{"formula": "orthorhombic IrMoO₄", "sg": "Cmmm", "xc": "PBE", "remark": "not the ground state", "lowest zone-centre optic mode frequency (negative when imaginary) [cm-1]": 116.6}
{"formula": "trigonal InAlNSb", "sg": "P3m1", "xc": "PBE", "bulk elastic modulus [GPa]": 63}
{"formula": "trigonal VPt₃Se₈", "sg": "P-3m1", "case": "under uniaxial strain of -1% in the [1-100] direction", "xc": "optB86b-vdW", "electronic DOS in a window of about ±0.4 eV centered on the Fermi energy [states/eV per atom]": 0.388, "spin polarisation near the Fermi level [%]": 41.25, "largest local magnetic moment (spin contribution) [μB]": 1.598}
{"formula": "hcp elemental ruthenium", "case": "+2% equibiaxial strain in (0001), other strain components zero", "xc": "LDA", "electronic DOS in a window of about ±0.2 eV centered on the Fermi energy [states/eV per atom]": 0.834, "avg. Fermi velocity vF [10⁵ m/s]": 6.303, "energy difference ΔE with respect to the unstrained lattice [meV/atom]": 27.07, "average in-plane stress (tensile positive) [GPa]": 15.42}
{"formula": "monoclinic Ti₅MoIr₆", "sg": "Pm", "case": "+1.5% equibiaxial strain in (010), other strain components zero", "xc": "PBEsol", "electronic DOS in a window of about ±0.4 eV centered on the Fermi energy [states/eV per atom]": 0.730, "energy difference ΔE with respect to the unstrained lattice [meV/atom]": 10.66, "average in-plane stress (tensile positive) [GPa]": 7.456}
{"formula": "trigonal AlBN₂", "sg": "P3m1", "case": "at 20 GPa", "xc": "PBE", "computed bandgap energy [eV]": 3.83}
{"formula": "monoclinic Mo₁₂Pt₂AgAl", "sg": "P2/m", "xc": "LAK", "electronic DOS in a window of about ±0.4 eV centered on the Fermi energy [states/eV per atom]": 0.795}
{"formula": "monoclinic WTi₃Si₂Ta₂", "sg": "Pm", "xc": "WC", "electronic DOS in a window of about ±0.2 eV centered on the Fermi energy [states/eV per atom]": 1.219}
{"formula": "trigonal InGaAlP₃", "sg": "P3m1", "case": "+2% equibiaxial strain in (0001), other strain components zero", "xc": "PBEsol", "remark": "doubtful", "mean electronic dielectric constant ε∞": 10.41, "n∞ (orientational average)": 3.226}
{"formula": "orthorhombic ordered Hf₀.₅Ti₀.₅Ga₂", "sg": "Pmmm", "xc": "PET-OMat-S (machine-learned potential)", "Voigt–Reuss–Hill shear modulus [GPa]": 47.48, "aggregate Young's modulus Y (VRH) [GPa]": 121.6, "Voigt-Reuss-Hill Poisson ratio ν_VRH": 0.281, "isotropic aggregate VP [km s⁻¹]": 4.368, "transverse acoustic velocity vT in polycrystalline form [km s⁻¹]": 2.411, "Debye temperature from elastic wave velocities [K]": 310.4}
{"formula": "orthorhombic Cd₆SeSTe₄", "sg": "C222", "xc": "HSE06@PBE", "computed direct gap Eg,dir [eV]": 1.209}
{"formula": "rhombohedral lithium metaarsenite (LiAsO₂)", "sg": "R-3m", "xc": "PBE", "lowest zone-centre optic mode frequency (negative when imaginary) [cm-1]": -228.9, "mean electronic dielectric constant ε∞": 6.479}
{"formula": "face-centered cubic platinum", "experiment": "bulk modulus = 278 GPa (compressibility)", "xc": "SevenNet-0 (machine-learned potential)", "bulk elastic modulus [GPa]": 251}
{"formula": "hexagonal zinc monoxide (ZnO)", "sg": "P6₃/mmc", "xc": "rigid-ion Morse (force field)", "remark": "doubtful: it includes the strain energy of another functional's geometry", "energy difference ΔE with respect to the zincblende phase [meV/atom]": 320.5}
{"formula": "CdSnSbBi", "sg": "R3m", "case": "-0.75% biaxial strain in the (0001) plane", "xc": "PBEsol", "out-of-plane strain normal to (0001) [%]": 0.672}
{"formula": "cubic indium mononitride (InN)", "sg": "F-43m", "experiment": "InN (P63mc): volume = 15.39 Å³/atom (diffraction)", "xc": "PBE+D3(BJ)", "atomic volume [Å3/atom]": 15.8}